Computed values

Ni5AuPd2 (Cmmm)
functional: PBEsol
net magnetic moment: 0.5 μB per atom

Eu2Cu2In (Immm)
functional: HSE12s
net magnetic moment: 2.9 μB per atom

Co8N (Fm-3m), under +4.5% shear between [001] and [110]
functional: LDA
net magnetic moment: 1.2 μB per atom

ScPtNi2 (P4/mmm), under 10 GPa
functional: PBEsol+SOC
net magnetic moment: 0.1 μB per atom

D022 VPt3 (I4/mmm), [110] axis strained uniaxially by +1.5%
functional: r2SCAN
net magnetic moment: 0.3 μB per atom
observed: unstrained VPt3 (I4/mmm): saturation moment per atom 0.025 μB (4.2 K, high-field magnetization to 150 kOe)

CrPdNi4 (F-43m), on the lattice of WPdNi4
functional: PBEsol
net magnetic moment: 0.3 μB per atom

nickel nitride (P-6m2)
functional: r2SCAN
net magnetic moment: 0.2 μB per atom

Ba2ScRuO6 (Fm-3m)
functional: LDA
remark: not the ground state
net magnetic moment: 0.2 μB per atom

MnCoNi2Te8 (C2/m)
functional: LDA
remark: not the ground state
net magnetic moment: 0.2 μB per atom

CoPb2I6 (C2/m)
functional: MS0
net magnetic moment: 0.3 μB per atom

L12 Mn3Ge (Pm-3m)
functional: LAK
net magnetic moment: 2.9 μB per atom
observed: Mn3Ge (D0_22, I4/mmm): saturation moment per atom 0.23 μB (298 K, composition Mn3.4Ge)

CoMn (Pm-3m)
functional: r2SCAN+rVV10
net magnetic moment: 2.0 μB per atom

FePd2Cu (P4/mmm), [001] axis strained uniaxially by -1.5%
functional: PBEsol+SOC
net magnetic moment: 0.9 μB per atom

CoCuAl2 (Fm-3m), on the lattice of IrCuAl2
functional: WC
remark: doubtful
net magnetic moment: 0.0 μB per atom

TiNb2CN2 (P3m1)
functional: AM05
net magnetic moment: 0.0 μB per atom

Sc2MnCo2Sn (P-3m1)
functional: v2-sregTM
net magnetic moment: 0.8 μB per atom

Sr2MnO2Cl2 (I4/mmm), +1.6% uniaxial strain along [001]
functional: PBEsol
net magnetic moment: 0.6 μB per atom

V2CoC (R3m), in the unit cell of V2IrC
functional: r2SCAN
remark: doubtful
net magnetic moment: 0.2 μB per atom

Sc2CuO4 (P4/ncc)
functional: HSE06
remark: not the ground state
net magnetic moment: 0.1 μB per atom

Rh2Co4AlGa5 (I4/mmm)
functional: r2SCAN+rVV10
net magnetic moment: 0.2 μB per atom

FeAgO4 (I-4), on the lattice of RuAgO4
functional: OFR2
net magnetic moment: 0.2 μB per atom

Co2PdPt5 (I4/mmm), +2.4% uniaxial strain along [001], other dimensions held
functional: HISS
net magnetic moment: 0.9 μB per atom

Fe7Pd (Im-3m)
functional: HSE06
net magnetic moment: 2.6 μB per atom

Hg2Mn2S3Te (Pm)
functional: optPBE-vdW
net magnetic moment: 0.0 μB per atom